[r2SCAN+rVV10] 1T-niobium(IV) telluride: volume per atom = 27.1 Å³ per atom [lab value: NbTe2 (C2/m): volume = 26.20 Å³/atom (diffraction)]